Compound & Space group & Case & experimental value & Theory & 300 K electron mobility averaged over x, y and z [cm²/Vs] & Electron mobility μe in the loading direction at T = 300 K [cm²/Vs] & Mean transverse electron mobility (⊥ to the loading axis, 300 K) [cm²/Vs] & 300 K hole mobility μp, avg. over crystal directions [cm²/Vs] & μh along the stress axis at 300 K [cm²/Vs] & Average hole mobility perpendicular to the stress at 300 K [cm²/Vs] \\
\hline
cubic Mg2Si (magnesium silicide) & Fm-3m & +2% strain applied along the [111] axis & unstrained Mg2Si (Fm-3m): electron mobility = 405 cm²/(V s) (300 K, Hall mobility); unstrained Mg2Si (antifluorite, Fm-3m): hole mobility = 70 cm²/(V s) (298 K) & PBEsol on HSE06 bands + spin-orbit coupling & 439.0 & 617.3 & 349.8 & 184.8 & 67.79 & 243.4 \\